Computed values

Task: estimate the HSE06 result for HfRhPb (space group Pnma).
Answer: energy of formation -0.47 eV per atom

Task: estimate the HSE06 result for ordered Mg$_{0.5}$Cd$_{0.5}$Te (space group P4/mmm).
Answer: bulk modulus 52 GPa

Task: estimate the PET-MAD-S 1.6 (machine-learned potential) result for Pb$_{2}$MgSnSe$_{2}$S$_{2}$ (space group Pm).
Answer: energy of formation -0.79 eV per atom

Q: What does HISS give for ScO$_{2}$ (space group I4$_{1}$/amd)?
A: The volume is 13.8 Å³ per atom.

Task: estimate the HSE06 result for LaSbO$_{4}$ (space group I4$_{1}$/a).
Answer: theoretical band gap 4.59 eV

Task: estimate the rev-vdW-DF2 result for FeNiSe (space group P-3m1).
Answer: reflectance at 589 nm 51.32 %, refractive index at 589 nm 2.868, extinction coefficient at 589 nm 2.933, refractive index at 193 nm 1.773 and extinction coefficient at 193 nm 1.648

Q: What does PBEsol+DMFT give for NbSi2O6 (space group P-31m) (+1.5% uniaxial strain along [0001])?
A: The largest lasting moment of a d shell in the paramagnet is 0.938 μB and the largest instantaneous moment of a d shell is 1.475 μB.

Task: estimate the MACE-MPA-0 (machine-learned potential) result for ZrSi$_{2}$ (space group Cmcm) (uniaxial strain ε = +0.75% along [100]).
Answer: volume 16.8 Å³ per atom
In the lab, unstrained ZrSi2 (Cmcm) shows a volume of 16.79 Å³/atom (diffraction).

Q: What does r2SCAN give for Ba$_{2}$TlSbO$_{6}$ (space group Fm-3m) (biaxially strained by -1.5% in the (001) plane)?
A: The volume is 14.7 Å³ per atom.

Task: estimate the PBEsol result for SrRh$_{2}$SiGe (space group Fmm2) (Fmm2 ordering).
Answer: volume 18.0 Å³ per atom

Task: estimate the PBEsol result for Pd$_{7}$Cu (space group I4/mmm).
Answer: density of states within about 0.2 eV of the Fermi level 1.514 states/eV per atom, shear modulus (Hill average) 60.13 GPa, Young's modulus (Hill average) 164.0 GPa, elastic constant C11 248.1 GPa, elastic constant C12 177.9 GPa and elastic constant C13 176.6 GPa

Q: What does PET-OMAD-S (machine-learned potential) give for ordered Cs$_{0.5}$K$_{2.5}$Sb (space group P3m1)?
A: The volume is 43.5 Å³ per atom.

Task: estimate the PBEsol result for Ni3Sn-type Ni$_{3}$In (ferromagnetic configuration).
Answer: net moment 0.12 μB per atom

Task: estimate the rVV10 result for C$_{8}$H$_{7}$BrO$_{2}$Ru (space group P-1) (at p = 2 GPa).
Answer: theoretical smallest direct gap 2.320 eV

Q: What does r2SCAN give for Ba$_{4}$IrS$_{6}$ (space group R-3c)?
A: The density of states within about 0.4 eV of the Fermi level is 0.592 states/eV per atom.

Task: estimate the PBEsol result for NaCuSe (space group Cmme).
Answer: energy of formation -0.47 eV per atom

Task: estimate the LDA result for Pt$_{2}$NiAl$_{3}$ (space group Fmmm).
Answer: density of states within about 0.4 eV of the Fermi level 0.599 states/eV per atom

Q: What does HSE06 give for Cu$_{2}$Al$_{4}$AsPSe$_{4}$ (space group C222)?
A: The theoretical band gap is 1.95 eV.

Task: estimate the r2SCAN result for BeGa$_{2}$Te$_{4}$ (space group I-4) (biaxially strained by +2% in the (001) plane, cell otherwise fixed).
Answer: hole mass (harmonic mean over directions) 0.276 m_e, energy relative to the unstrained cell 5.861 meV/atom and mean in-plane stress, positive in tension 1.619 GPa

Q: What does PBEsol give for CaMgAg2Au3 (space group C2)?
A: The bulk modulus is 95 GPa.

Q: What does HSE06 give for TlAuS$_{2}$ (space group Cmcm)?
A: The theoretical band gap is 1.27 eV.

Q: What does PBEsol give for NaAc$_{2}$FeS$_{6}$ (space group Fm-3m)?
A: The net moment is 0.27 μB per atom.

Q: What does HSE06 give for La2BiAs (space group P4/mmm)?
A: The density of states within about 0.2 eV of the Fermi level is 0.052 states/eV per atom.

Q: What does PET-OMat-S (machine-learned potential) give for Sr$_{3}$Cd$_{2}$SnGe (space group Imm2)?
A: The lowest optical phonon at the zone centre (negative if imaginary) is 36.85 cm⁻¹.